First-principles data

1. ordered Hg₀.₇₅Zn₀.₂₅S₀.₅Se₀.₅ [#35]: PET-MAD-S 1.6 (machine-learned potential) atomic volume 26.0 Å³ per atom
2. Ga₃Co₂Fe [#123]: SevenNet-0 (machine-learned potential) atomic volume 12.2 Å³ per atom
3. AlMn₂B₂ MAB phase, +2% [001] uniaxial strain, lateral dimensions fixed: PBEsol+DMFT largest persistent d-electron local moment in the paramagnet 0.554 μB, largest instantaneous d-electron local moment 1.903 μB, quasiparticle mass enhancement 1.709
4. MoZr₃CN₃ [#123]: HSE06 enthalpy of formation -1.24 eV/atom
5. Mo₂NbSe₂Te₄ [#156]: LDA calculated E_g 0.00 eV
6. ordered Ta₀.₇₅Nb₀.₂₅Co₂Ga [#221], antiferromagnetic order between adjacent (110) planes: r²SCAN (remark: doubtful: the cells may differ in a second way, such as a distortion that only some of them made, so their differences needn't come from the stated change) D(E) averaged from about 0.4 eV below to about 0.4 eV above E_F 0.529 states/eV per atom
7. CsTaN2O8 [C2/m]: HSE06 calculated direct gap E_g,dir 3.622 eV, median energy of optical transitions 10.61 eV
8. Ge₃Sn₆C [#160]: PBEsol D(E) averaged from about 0.2 eV below to about 0.2 eV above E_F 0.181 states/eV per atom
9. Ga₂NiCo₃ [#164], at the lattice parameters of Rh₃NiGa₂: PBEsol calculated E_g 0.00 eV
10. CrMo₂TiN₄ [#156]: PBEsol reflectance R at λ = 589 nm 64.37 %, 589 nm refractive index 2.552, imaginary part of the refractive index at 589 nm 4.004, 193 nm refractive index 2.261, imaginary part of the refractive index at 193 nm 1.869
11. MoW₂ZrSe₃S₅ [#6], uniaxial strain ε = +0.5% along [100]: HSE06+D3(BJ) (remark: doubtful: the average over energy may be far from the value at the Fermi level itself, and can even change the other way) D(E) averaged from about 0.4 eV below to about 0.4 eV above E_F 0.155 states/eV per atom
12. C₁₈H₁₀Cl₂Sb₂ [#14]: vdW-DF3-opt2 (remark: doubtful: it includes the strain energy of another functional's geometry) enthalpy of formation 0.11 eV/atom
13. hexagonal Gd2O3 [P-3m1], +1.5% biaxial strain in the (10-10) plane, other dimensions held: HSE06+BSE (remark: doubtful: the k-points may have missed a band edge, or a crossing of bands) energy of the first bright exciton 5.189 eV, n_BSE(589 nm) 2.086 [observed: unstrained Gd2O3 (Ia-3): refractive index = 1.96 (single crystal, median index)]
14. SrGeP₂O₈ [#12], +2.4% (001) biaxial strain: vdW-DF2 median energy of optical transitions 10.42 eV, energy difference ΔE with respect to the unstrained lattice 8.787 meV per atom, mean in-plane stress σ_∥ (positive = tensile) 4.633 GPa
15. Ni7Ge [Fm-3m]: r²SCAN D(E) averaged from about 0.2 eV below to about 0.2 eV above E_F 0.871 states/eV per atom, spin polarisation near the Fermi level -63.22 %, maximum site-projected spin moment 0.863 μB
16. Zr₂Pr₂O₅S₂ [#139], under 5 GPa: HSE06 maximum site-projected spin moment 1.901 μB
17. Cr2SnC [R3m]: PBEsol+SOC total magnetic moment per atom 0.61 μB/atom
18. CuSrSeF [#129], +0.75% (001) biaxial strain: r²SCAN conduction-band effective mass 0.28 m₀
19. Y3MnAl3SiGe [P-6], spins alternating (10-11) planes: HSE06 calculated E_g 0.00 eV
20. Sn₆H₁₆O₄P₂ [#2]: vdW-DF3-opt1 m_h* (harmonic average over directions) 1.428 m₀
21. zinc blende MnTe, -0.75% (111) biaxial strain: r²SCAN atomic volume 32.2 Å³ per atom [observed: unstrained MnTe (P63/mmc): volume = 24.89 Å³/atom (diffraction)]
22. LaAuGa2Al4 [P4/mmm]: TM enthalpy of formation -0.45 eV/atom
23. ZnSrC₂O₆ [#148]: r2SCAN+D3(BJ)-ATM calculated E_g 4.74 eV
24. NaBiSTe [R3m]: HSE06 calculated direct gap E_g,dir 2.124 eV
25. Zn₄La₃Si₂ [#189]: HSE06 enthalpy of formation -0.54 eV/atom
26. ordered CoGa₀.₇₅Al₀.₂₅ [#166], under 6 GPa: HSE06 D(E) averaged from about 0.2 eV below to about 0.2 eV above E_F 0.243 states/eV per atom
27. RhMnCl₆ [#5], parallel spins: r2SCAN+rVV10 total magnetic moment per atom 0.50 μB/atom
28. ordered YAs₀.₂₅P₀.₅Sb₀.₂₅ [#10]: MACE-MPA-0 (machine-learned potential) atomic volume 25.0 Å³ per atom
29. Au5Sn [R32]: r²SCAN atomic volume 18.4 Å³ per atom [observed: volume = 17.88 Å³/atom (diffraction)]
30. MoW₅Ta [#42], -4.5% (001) biaxial strain: optB88-vdW D(E) averaged from about 0.2 eV below to about 0.2 eV above E_F 0.455 states/eV per atom
31. IrNiZn6 [Pmm2]: r²SCAN bulk modulus K 144 GPa
32. Ba2LiAuIn4 [Amm2]: PET-OMat-S (machine-learned potential) bulk modulus K 33 GPa